Within PET-OMat-S (machine-learned potential), K2TiN2 (space group P-3m1) (+1.2% biaxial strain in the (0001) plane) is found to have a volume per atom of 19.4 Å³/atom.

Within HSE, the V-Au compound VAu4 (space group C2/m, No. 12) is found to have a volume per atom of 17.2 Å³/atom.

Within GGA-PBEsol, HfTaSi4C6 (space group Cm, No. 8) is found to have a volume per atom of 11.7 Å³/atom.

Within HSE, BaSc2FeO6 (space group R-3) is found to have a volume per atom of 13.2 Å³/atom.

the Nb-Ta-Mo compound Nb4Ta3Mo2 (space group P-3m1, No. 164) (under an applied pressure of 2 GPa) was studied in PET-OMat-S (machine-learned potential), where its volume per atom equals 17.5 Å³/atom.

Within rVV10, CCl3F3Ge (space group C2/m, No. 12) is found to have a volume per atom of 21.1 Å³/atom.

BeCd3Te4 (space group P-4m2) was studied in SevenNet-0 (machine-learned potential), where its volume per atom equals 32.4 Å³/atom.

Within MACE-MPA-0 (machine-learned potential), delta-Cr is found to have a volume per atom of 11.9 Å³/atom. When Cr (Im-3m) is measured, the volume is 11.99 Å³/atom (diffraction).

PbGeSi (space group P-3m1, No. 164) (under biaxial strain of +2.4% in the (0001) plane) was studied in PET-MAD-S 1.6 (machine-learned potential), where its volume per atom equals 27.0 Å³/atom.

BiTeSe3 (space group P21/m, No. 11) (under an applied pressure of 6 GPa) was studied in PET-MAD-S 1.6 (machine-learned potential) (remark: doubtful: it relaxed to a cell whose proportions differ from the given one's by over 8%), where its volume per atom equals 25.7 Å³/atom.

Within r²SCAN, zinc bismuth phosphide (ZnBiP) (space group P3m1, No. 156) is found to have a volume per atom of 21.4 Å³/atom.

Lu2Sc6SbAs7 (space group Imm2, No. 44) was studied in PET-MAD-S 1.6 (machine-learned potential), where its volume per atom equals 21.6 Å³/atom.

Within GGA-PBEsol, Ga4Al3Sb4As3 (space group R3m, No. 160) is found to have a volume per atom of 26.2 Å³/atom.

Pb5MgSeTe5 (space group P3m1, No. 156) was studied in PET-OMAD-S (machine-learned potential), where its volume per atom equals 31.2 Å³/atom.

Within LDA, C5H4N2O2 (space group P21/m, No. 11) is found to have a volume per atom of 8.4 Å³/atom. When C5H4N2O2 (P21/m) is measured, the volume is 10.17 Å³/atom (293 K, diffraction).

Within CHGNet 0.3.0 (machine-learned potential), Ta2W5 (space group C2/m) (+1% biaxial strain in the (001) plane) is found to have a volume per atom of 16.7 Å³/atom.